DFT results

Li2SnF6 (lithium tin fluoride) in P-31m, No. 162 | DFT (LDA) | volume per atom: 10.1 Å^3/atom
PbFCl-type BiOBr | optB88-vdW | directionally averaged hole effective mass (harmonic mean): 1.153 m_e
Sc3AlN4 in Pm-3m | SevenNet-0 (machine-learned potential) | E_form: -1.70 eV/atom
TiSn3S8 in R-3m | GLLB-SC | electron effective mass: 0.57 m_e
Co2PdNiGe4 in Pm | PET-OMat-S (machine-learned potential) | modulus of rigidity (Hill average): 53.77 GPa | Hill Young's modulus E_H: 142.8 GPa | VRH Poisson's ratio: 0.328 | polycrystalline longitudinal sound velocity: 5.006 km s⁻¹ | transverse acoustic velocity v_T in polycrystalline form: 2.531 km s⁻¹ | Θ_D (elastic): 349.0 K
TiSiC2 in P6_3mc, No. 186, (11-20) biaxial strain, ε = +0.8% | PET-MAD-S 1.6+D3(BJ) (machine-learned potential) | volume per atom: 11.7 Å^3/atom
Y2ScInN4 in R3m, +1% biaxial strain in the (11-20) plane | DFT-PBE | a: 3.408 Å | c-axis lattice parameter: 32.93 Å | volumetric mass density: 5.967 g/cc | average nearest-neighbor distance: 2.365 Å | d_min(Sc–first shell): 2.298 Å | longest Sc bond length in the first coordination shell: 2.400 Å
NbS2Cl2 in C2/m, No. 12 | r2SCAN+D3(BJ) (remark: doubtful) | directionally averaged hole effective mass (harmonic mean): 2.187 m_e
MgTe3 (magnesium telluride) in P-42_1m, No. 113, (001) biaxial strain, ε = -2% | DFT-PBEsol (remark: without LO-TO splitting) | ω_max(Γ): 254 1/cm
intermetallic NaPt3Al in P6/mmm, No. 191, -1% uniaxial strain parallel to [0001] | DFT-PBE | a: 5.527 Å | c-axis lattice parameter: 6.603 Å | volumetric mass density: 12.08 g/cc | average nearest-neighbor distance: 2.619 Å | d_min(Pt–first shell): 2.488 Å | longest Pt bond length in the first coordination shell: 2.488 Å
intermetallic Nb3W2Mo2 in Fmm2, No. 42, (001) biaxial strain, ε = +0.75% | DFT (LDA) | calculated energy gap: 0.00 eV
NbWMo2S8 (niobium tungsten molybdenum sulfide) in Pmm2, No. 25, under uniaxial strain of +2.4% in the [100] direction, other dimensions fixed | GFN1-xTB (tight binding) | density of states within about 0.4 eV of the Fermi energy: 0.392 states/eV per atom | strain energy E_s: 4.744 meV per atom | σ_uniaxial (tensile > 0): 3.350 GPa
GeSi5 in P3m1, at 4 GPa | PET-MAD-S 1.6 (machine-learned potential) | lowest optical phonon frequency at Γ (imaginary shown as negative): 57.39 1/cm
ZrWN2 in P-6, -3% biaxial strain in the (0001) plane | DFT-r2SCAN | out-of-plane strain ε_⊥ for the (0001) orientation: 1.773 %
GeSi2N4 in Pm, +1.5% uniaxial strain along [100], other dimensions held | DFT-PBE | electron effective mass: 0.39 m_e
γ-Si3N4 in Fd-3m, No. 227, (001) biaxial strain, ε = +1.2% | DFT-PBEsol | calculated direct band gap: 3.066 eV; vs lab value: unstrained Si3N4 (γ, spinel, Fd-3m): band gap 5.05 eV (direct)
ordered W0.5Mo0.5Te2, sheet, in-plane uniaxial ε = +1.5%, ⊥ shortest lattice translation, other dimensions kept constant | GLLB-SC | calculated energy gap: 1.56 eV
ordered MnS0.5Te0.5 in Cm, No. 8 | DFT-HSE06 | calculated energy gap: 1.37 eV
Hf2TiO6 in P-3m1, at 15 GPa | DFT-PBEsol | change in cell volume: -5.002 %
intermetallic MnFe2Pd4Ni5 in Pmm2, No. 25 | DFT (LDA) | density of states within about 0.4 eV of the Fermi energy: 0.992 states/eV per atom | spin polarization near the Fermi level: -32.80 % | largest atomic spin magnetic moment: 3.208 μB
Sn2RuTaO6 (tin ruthenium tantalum oxide) in Fm-3m, No. 225 | DFT-PBE | total magnetic moment per atom: 0.07 Bohr magnetons per atom
ScB2N3 in Fmm2, No. 42, cell parameters taken from AlB2N3 | rVV10 (remark: doubtful) | directionally averaged hole effective mass (harmonic mean): 1.920 m_e
cubic CaF2 | LDA+U | VRH Poisson's ratio: 0.300 | polycrystalline longitudinal sound velocity: 6.950 km s⁻¹ | transverse acoustic velocity v_T in polycrystalline form: 3.716 km s⁻¹ | Θ_D (elastic): 530.1 K; vs lab value: Poisson's ratio 0.29 (fluorite, isotropic polycrystal average), longitudinal speed of sound 6.68 km/s (fluorite), transverse speed of sound 3.62 km/s (fluorite, isotropic polycrystalline average), Debye temperature 474 K (representative value)
Sn2GeSi5 in Cm | DFT-PBE (remark: without LO-TO splitting) | ω_max(Γ): 429 1/cm
rutile ZnF2 | DFT-r2SCAN | volume per atom: 11.6 Å^3/atom; vs lab value: volume 11.56 Å³/atom (diffraction)
Fe3NiB2 (iron nickel boride) in Fmm2, No. 42 | DFT-r2SCAN | total magnetic moment per atom: 1.16 Bohr magnetons per atom
ordered Hf0.2Zr0.8N in I4/m, No. 87 | PET-OMat-S (machine-learned potential) | modulus of rigidity (Hill average): 130.2 GPa | Hill Young's modulus E_H: 330.9 GPa | elastic tensor component C11: 458.6 GPa | elastic tensor component C12: 145.6 GPa | elastic tensor component C13: 115.4 GPa | elastic tensor component C33: 492.0 GPa
alpha-SnSe in Pnma, +2.25% shear strain between [001] and [100] | DFT-HSE06 | calculated energy gap: 0.96 eV; vs lab value: unstrained SnSe (orthorhombic GeS type, Pnma): band gap 0.9 eV
MnB2 (manganese boride) in P6/mmm, No. 191, strained +4.5% in shear between [11-20] and [0001] | DFT-PBE (remark: not the ground state) | density of states within about 0.2 eV of the Fermi energy: 0.320 states/eV per atom | mean magnitude of the group velocity on the Fermi surface: 4.730 10⁵ m/s | spin polarization near the Fermi level: 1.55 % | largest atomic spin magnetic moment: 1.816 μB | strain energy E_s: 6.366 meV per atom | σ_shear: 6.013 GPa; vs lab value: unstrained MnB2 (P6/mmm): ordered moment 2.6 μB (powder, for Mn, neutron diffraction)
Co3PdGeSi in Pmma, No. 51 | DFT-PBEsol | total magnetic moment per atom: 0.23 Bohr magnetons per atom
4H-ZnSe in P63mc, +1.2% biaxial strain in the (0001) plane | DFT-PBEsol | volume per atom: 22.8 Å^3/atom; vs lab value: unstrained ZnSe (F-43m): volume 22.76 Å³/atom (diffraction)
ordered CuInS1.5Se0.5 in C2, No. 5 | PBE+D4+U | electron effective mass: 0.09 m_e